According to PBE+D3(BJ), HfTe5 (hafnium pentatelluride) in Cmcm (under biaxial strain of -2% in the (010) plane) has a lattice parameter along the a axis of 3.877 Å, a unit-cell edge length b of 14.36 Å, a cell length c of 13.22 Å, a density ρ of 7.370 g/cm^3, a mean nearest-neighbor separation of 2.884 Å and a shortest Te nearest-neighbour distance of 2.807 Å. Experiment gives HfTe5 (Cmcm) a = 3.971, b = 14.499, c = 13.729 Å (295 K, powder diffraction, on the paper's own axes). Experiment gives unstrained HfTe5 (Cmcm) a density of 6.858 g/cm³ (X-ray lattice constants).

According to LDA, ordered MnS0.5Se0.5 in C2/m has a maximum local spin moment of 4.146 μ_B.

According to r2SCAN+rVV10, Ti4IrNi3Si4 in Pm (remark: doubtful: it includes the strain energy of another functional's geometry) has an enthalpy of formation of -0.92 eV per atom.

At the BLYP level, ordered Hf0.5Zr0.5N in P4/mmm (remark: without LO-TO splitting) shows an ω_max(Γ) of 475 cm-1.